crystal	symmetry	case	functional	remark	result	measured
Sn2Cd2Se3Te	P4/mmm, no. 123	-	r²SCAN	-	volume 26.4 Å³ per atom	-
NbC	F-43m	-	revPBE	-	theoretical band gap 0.00 eV	NbC (phase not stated): band gap = 0 eV (a metal, no gap)
Li2NbBiO6	R3, no. 146	uniaxial strain ∥ [0001]: -1%	LAK	-	electron effective mass 0.70 electron masses	-
Ce2ZrO6	P-3m1	+0.8% biaxial strain in the (0001) plane	GGA-PBE	-	strain normal to the (0001) plane -0.899 %	-
α-PtO2	P6_3mc, no. 186	[1-100] axis strained by -3%, remaining dimensions unchanged	HSE06@PBE	-	theoretical band gap 2.91 eV	PtO2 (P-3m1): band gap = 1.8 eV (nanostructure, quoted from Jin et al.)
SnGeSi2O8	P2/m	-	SevenNet-0 (machine-learned potential)	-	bulk modulus 246 GPa	-
TaPtAl2	I4/mmm, no. 139	-	PET-OMat-S (machine-learned potential)	-	shear modulus (Hill average) 21.28 GPa; Young's modulus (Hill average) 61.20 GPa; elastic constant C11 226.4 GPa; elastic constant C12 155.7 GPa; elastic constant C13 155.8 GPa; elastic constant C33 156.6 GPa	-
CsSnCl2Br	P4/mmm, no. 123	-	PET-OMAD-S (machine-learned potential)	-	volume 35.0 Å³ per atom	-
Ag5MnO4	Pmn2_1, no. 31	-	PBE+U	-	lattice constant a 9.566 Å; lattice constant b 5.689 Å; lattice constant c 5.652 Å	-
Ge4SSeTe2	P1, no. 1	-	rev-vdW-DF2	-	electron effective mass 0.23 electron masses	-
Al4PAs2Sb	Pm	-	GGA-PBE	doubtful	electron effective mass 0.16 electron masses	-
In3Ga2P5	I-4m2	+2.4% uniaxial strain along [100], other dimensions held	PET-MAD-S 1.6 (machine-learned potential)	-	energy relative to the unstrained cell 5.213 meV/atom; uniaxial stress, positive in tension 2.925 GPa	-
ordered W0.5Mo0.5S2	P-6m2, no. 187	+2.25% (0001) biaxial strain, out-of-plane dimension fixed	PET-OMat-S+D3(BJ) (machine-learned potential)	without LO-TO splitting	highest zone-center phonon 453 cm⁻¹	-
fluorite-type PtAl2	Fm-3m, no. 225	-	GGA-PBEsol	-	density of states within about 0.2 eV of the Fermi level 0.392 states/eV per atom; mean Fermi velocity 10.04 10⁵ m/s; shear modulus (Hill average) 41.21 GPa; Young's modulus (Hill average) 112.5 GPa; elastic constant C11 184.6 GPa; elastic constant C12 115.2 GPa	-
Mg3Al2N4	C2/c, no. 15	-	GGA-PBE	-	shortest distance from Al to its first shell of neighbours 1.878 Å; longest distance from Al to its first shell of neighbours 1.946 Å	-
Ni4N	P-43m	-	GGA-PBEsol	-	formation energy 0.15 eV per atom	-
MnTe	I-4m2, no. 119	-	CHGNet 0.3.0 (machine-learned potential)	doubtful	volume 32.6 Å³ per atom	MnTe (P63/mmc): volume = 25.20 Å³/atom (diffraction)
Ba2ZrSnO6	P4/mmm, no. 123	uniaxial strain ∥ [110]: -1%	rigid-ion Morse (force field)	-	volume 14.3 Å³ per atom	-
Tl2HgBiF6	Fm-3m	-	PET-MAD-S 1.6 (machine-learned potential)	-	volume 21.0 Å³ per atom	-
Fe2CoNi	I-4m2, no. 119	-	GGA-PBEsol	-	magnetic moment 1.81 μB per atom	-
B2 CoFe	Pm-3m, no. 221	-	r²SCAN	doubtful: it includes the strain energy of another functional's geometry	formation energy -0.22 eV per atom	-
K2NaCl3	P-3m1, no. 164	+1.5% (0001) biaxial strain, out-of-plane dimension fixed	HSE06@PBE	-	theoretical band gap 6.32 eV	-
CoVSe4	Cmmm, no. 65	at 7.5 GPa	DFT-LDA	-	lattice constant a 7.690 Å; lattice constant b 7.852 Å; lattice constant c 3.391 Å; density 6.906 g/cm³; mean distance to the nearest neighbour 2.283 Å; shortest distance from Se to its first shell of neighbours 2.269 Å	-
InSb	P4/mmm, no. 123	-	r²SCAN	-	density of states within about 0.2 eV of the Fermi level 0.503 states/eV per atom; mean Fermi velocity 11.15 10⁵ m/s	-